First-principles data

## Pb₃ZrHf₂O₉ (Pmm2, orthorhombic)
HSEsol results
calculated Eg (direct): 3.641 eV

## FeCoNi (Pmm2, orthorhombic)
EAM (force field) results
bulk elastic modulus: 153 GPa
experimental value: FeCoNi (alloy, Fm-3m): bulk modulus = 177 GPa (from single-crystal sound velocities)

## LaAlSe₃ (R3̄c, rhombohedral)
PBEsol results
formation enthalpy: -1.33 eV per atom

## Zn6WO8 (Fm-3m), at 4 GPa
r²SCAN+rVV10 results
atomic volume: 10.4 A^3/atom

## Ge4InBi3Te10 (Pm)
r2SCAN results
mean bond length between the In site and its 6 nearest neighbours: 3.075 angstrom

## Ti₃PtAl₄ (Pm, monoclinic)
MS2 results
DOS near EF (about ±0.2 eV): 0.637 states/eV per atom

## Bi2Al4O9 (Pbam)
PBE results
longest Bi–X distance (X = first-shell neighbor): 2.415 angstrom

## MnSbTe₃ (C2/m, monoclinic)
r²SCAN+rVV10 results
maximum spin magnetic moment on a single atom: 3.459 μ_B

## MoReS₄ (P6̄m2, hexagonal)
PBE results
DOS near EF (about ±0.2 eV): 0.502 states/eV per atom
spin polarisation near the Fermi level: 31.65 %
maximum spin magnetic moment on a single atom: 0.539 μ_B

## Ga₃PAs₂ (Cm, monoclinic), -2.4% [001] uniaxial strain
SevenNet-l3i5 (machine-learned potential) results
atomic volume: 22.4 A^3/atom

## LiGaS₂ (lithium thiogallate) (P3̄m1, trigonal), (0001) plane strained biaxially by +3%, remaining dimensions unchanged
PBE results
strain energy Es: 15.49 meV atom⁻¹
average in-plane normal stress (+ tensile, − compressive): 4.849 GPa

## SnGe (F-43m)
PET-OMat-S (machine-learned potential) results
atomic volume: 30.0 A^3/atom

## Si₂CGe (Pm, monoclinic), -2.25% equibiaxial strain in (001)
PBE results
atomic volume: 14.7 A^3/atom

## AlB2-type TiB2 (P6/mmm), -2% biaxial strain in the (11-20) plane
PBEsol results
lattice parameter a: 2.978 angstrom
c-axis lattice parameter: 3.123 angstrom
density ρ: 4.751 g/cc
mean NN distance: 1.913 angstrom
shortest bond length from Ti to its first coordination sphere: 2.312 angstrom
longest Ti–X distance (X = first-shell neighbor): 2.340 angstrom
experimental value: unstrained TiB2 (hexagonal, P6/mmm): a = 3.03, c = 3.229 Å; unstrained TiB2 (hexagonal, hP3, P6/mmm): density = 4.5 g/cm³

## alpha-calcium fluoride, +1% equibiaxial strain in (001)
GW (G0W0@PBE) results
calculated VBM–CBM gap: 10.18 eV
experimental value: unstrained CaF2 (Fm-3m): band gap = 12.1 eV

## chalcopyrite zinc germanium arsenide
HSE06 results
calculated Eg (direct): 1.047 eV
experimental value: band gap = 1.15 eV